At the r2SCAN meta-GGA level, CaO6Ru2Y (Amm2, orthorhombic) shows a density of 6.36 g/cc, an energy relative to competing phases of 36 meV/atom, an energy of cohesion of 5.84 eV atom⁻¹ and a density of states at the Fermi energy of 0.17 per eV per atom.

At the r2SCAN meta-GGA level, PtSrZn2 (R-3m, rhombohedral) shows a density of 8.55 g/cc, an energy relative to competing phases of 73 meV/atom, an energy of cohesion of 3.16 eV atom⁻¹ and a density of states at the Fermi energy of 0.50 per eV per atom.

According to DD-RSH-CAM with spin-orbit coupling, Rb2Sb2Sn (Ibam, orthorhombic) has a theoretical E_gap of 1.46 eV.

At the r2SCAN meta-GGA level, BH3Ni4 (C2/m, monoclinic) shows a volume per atom of 6.9 Å3/atom.

When LiInSe2 (Pna21) is measured, the band gap is 2.83 eV (298 K). At the HSE06 hybrid DFT level, LiInSe2 (P-4m2) shows a theoretical E_gap of 2.16 eV.

According to r2SCAN+U, AuCoF6 (I4/m, tetragonal) has a largest atom-resolved magnetic moment of 2.97 μB, a spontaneous magnetization of 0.00 T and a lowest energy among non-FM spin configurations, referenced to FM of -2.3 meV per magnetic atom.

At the r2SCAN meta-GGA level, LaCu4Si4 (Cmcm) (no spin) shows an E_form of -0.20 eV atom⁻¹.

According to r2SCAN meta-GGA, BiF6Sr (C222, orthorhombic) has an E_form of -2.99 eV atom⁻¹.

At the r2SCAN meta-GGA level, B2Be6O9 (C2, monoclinic) shows a volume per atom of 6.9 Å3/atom.

At the r2SCAN meta-GGA level, Ca2IrO6Tl (C2/m, monoclinic) shows a volume per atom of 12.6 Å3/atom.

According to HSE06 hybrid DFT, CaN2Ti (P2/c, monoclinic) has a theoretical smallest direct gap of 2.04 eV.

At the PBEsol+DMFT at 600 K with a fixed double counting level, LaCo2Ge2 (I4/mmm) (double counting: fixed, kelvin: 600) shows a proportion of states on the magnetic ions at the poorer edge of the DMFT band gap, defined as 0 if the gap is absent or set by a broad band of 0.0 %.

According to r2SCAN+rVV10, ClPdSe (C2/m, monoclinic) has a density of 5.49 g/cc, an energy relative to competing phases of 26 meV/atom and an energy of cohesion of 3.35 eV atom⁻¹.

At the r2SCAN+rVV10 level, ClGdH2O2 (P21/m, monoclinic) shows a density of 5.32 g/cc, an energy relative to competing phases of -51 meV/atom and an energy of cohesion of 4.99 eV atom⁻¹.

According to DD-RSH-CAM with spin-orbit coupling, KAgSe (P-6m2) has a theoretical excess of the smallest direct bandgap over the fundamental bandgap at the DD-RSH-CAM level of 0.17 eV.

According to GGA-PBE, Ba2C2O (P-3m1, trigonal) has a volume per atom of 22.0 Å3/atom.

At the r2SCAN+rVV10 level, La3Sb5Zr (P63/mcm, hexagonal) shows a volume per atom of 28.4 Å3/atom.

At the r2SCAN meta-GGA level, K2Sr3O4 (P-3m1) shows a volume per atom of 21.8 Å3/atom.

At the r2SCAN+rVV10 level, In2NaSe4Tl (P-6m2, hexagonal) shows a volume per atom of 25.3 Å3/atom.

Experimentally, KBr (Fm-3m) has a band gap of 7.5 eV. At the r2SCAN0 level, rock-salt KBr (Fm-3m) shows a theoretical E_gap of 6.65 eV.

At the r2SCAN meta-GGA level, BeCaLi2N2 (P-421m, tetragonal) shows a magnetic moment per atom of 0.00 μB/atom.

According to r2SCAN meta-GGA, Co2Ge2U (I4/mmm, tetragonal) has a density of 10.39 g/cc, an energy relative to competing phases of -89 meV/atom, an energy of cohesion of 4.94 eV atom⁻¹ and a density of states at the Fermi energy of 0.49 per eV per atom.

According to r2SCAN meta-GGA, CuLuSn (P63mc, hexagonal) has a density of 9.69 g/cc, an energy relative to competing phases of 14 meV/atom, an energy of cohesion of 4.43 eV atom⁻¹ and a density of states at the Fermi energy of 0.12 per eV per atom.

According to HSE06 hybrid DFT, LiSe2Y (R-3m, rhombohedral) has a theoretical smallest direct gap of 3.64 eV, a density of 4.58 g/cc and an energy relative to competing phases of -42 meV/atom.

According to r2SCAN meta-GGA, BaY2NiO5 (Immm) has a largest atom-resolved magnetic moment of 1.54 μB, a spontaneous magnetization of 0.00 T and a lowest energy among non-FM spin configurations, referenced to FM of -87 meV per magnetic atom.

At the HSE06 hybrid DFT level, Bi2Sn5I10 (R-3m) shows a theoretical smallest direct gap of 0.59 eV.

As measured, Ba3Lu4O9 (R3) has a band gap of 5.64 eV (powder, diffuse reflectance). At the HSE06 hybrid DFT level, Ba3Lu4O9 (R32, rhombohedral) shows a theoretical E_gap of 4.70 eV.

As measured, Cu3PS4 (Pmn21) has a volume of 17.52 Å³/atom (diffraction). At the r2SCAN+rVV10 level, copper thiophosphate (P63mc, hexagonal) shows a volume per atom of 16.9 Å3/atom.

At the r2SCAN meta-GGA level, Cu3Mg4ThO12 (Im-3) shows a density of 5.66 g/cc, an energy relative to competing phases of 189 meV/atom, an energy of cohesion of 4.79 eV atom⁻¹ and a density of states at the Fermi energy of 0.19 per eV per atom.

At the r2SCAN meta-GGA level, SrCa2H4Te (R3m) shows a theoretical E_gap of 1.35 eV.

According to r2SCAN meta-GGA, Cu5LuS4 (P2/m, monoclinic) has a volume per atom of 16.5 Å3/atom.

At the r2SCAN meta-GGA level, K4Ag(CO3)2F2 (Cmce) shows a density of 3.00 g/cc, an energy relative to competing phases of 61 meV/atom, an energy of cohesion of 4.51 eV atom⁻¹ and a density of states at the Fermi energy of 0.62 per eV per atom.